formula & symmetry & measured & functional & result \\
\hline
trigonal ordered MoTe0.5S1.5 & P3m1 & - & DFT (r2SCAN) & average ion-clamped dielectric constant 13.50; mean static relative permittivity ε_s 14.1; mean energy ⟨ħω⟩ of the polar phonon modes 26 meV; mean phonon frequency 32 meV \\
tetragonal ordered Hf0.5Zr0.5O2 & P-4m2 & Hf0.5Zr0.5O2 (orthorhombic Pca2_1 (ferroelectric), Pca21): static permittivity 32 (film, 10 nm, 300 K, capacitance-electric field measurement) & DFT (r2SCAN) & average ion-clamped dielectric constant 4.90; mean static relative permittivity ε_s 62.8; mean energy ⟨ħω⟩ of the polar phonon modes 64 meV; mean phonon frequency 45 meV \\
cubic struvite analogue CsMgAsO4·6H2O & - & - & DFT (r2SCAN) & average ion-clamped dielectric constant 2.30 \\
rhombohedral ordered Hg0.2Cd0.8Se & R3m & - & r²SCAN+rVV10 and r²SCAN & average ion-clamped dielectric constant 7.75 \\
dehydroxylated pyrophyllite (Al2Si4O11) & P-1 & - & DFT (r2SCAN) & average ion-clamped dielectric constant 2.40; mean static relative permittivity ε_s 4.8; mean energy ⟨ħω⟩ of the polar phonon modes 91 meV; mean phonon frequency 69 meV \\
tetragonal Ag2SnF6 & P4_2/mnm & - & DFT (r2SCAN) & average ion-clamped dielectric constant 2.47 \\
trigonal LaCuZnAs2 & P3m1 & - & DFT (r2SCAN) & average ion-clamped dielectric constant 17.13 \\
monoclinic HfO2 & P2_1/c & static permittivity 17 (monoclinic); HfO2 (phase not stated): electronic permittivity 4 (from refractive index squared) & DFT (r2SCAN) & average ion-clamped dielectric constant 4.50; mean static relative permittivity ε_s 17.2; mean energy ⟨ħω⟩ of the polar phonon modes 80 meV; mean phonon frequency 46 meV \\
Ba2Ca2BiPO & I4mm & - & r²SCAN+rVV10 and r²SCAN & average ion-clamped dielectric constant 8.16 \\
tetragonal BaTe2 & I4/mcm & - & DFT (r2SCAN) & average ion-clamped dielectric constant 7.50; mean static relative permittivity ε_s 11.0; mean energy ⟨ħω⟩ of the polar phonon modes 15 meV; mean phonon frequency 11 meV \\
tetragonal Ag2CuPSe4 & I-4 & - & DFT (r2SCAN) & average ion-clamped dielectric constant 10.21 \\
orthorhombic CaAg2SnSe4 & I222 & - & r²SCAN+rVV10 and r²SCAN & average ion-clamped dielectric constant 7.57 \\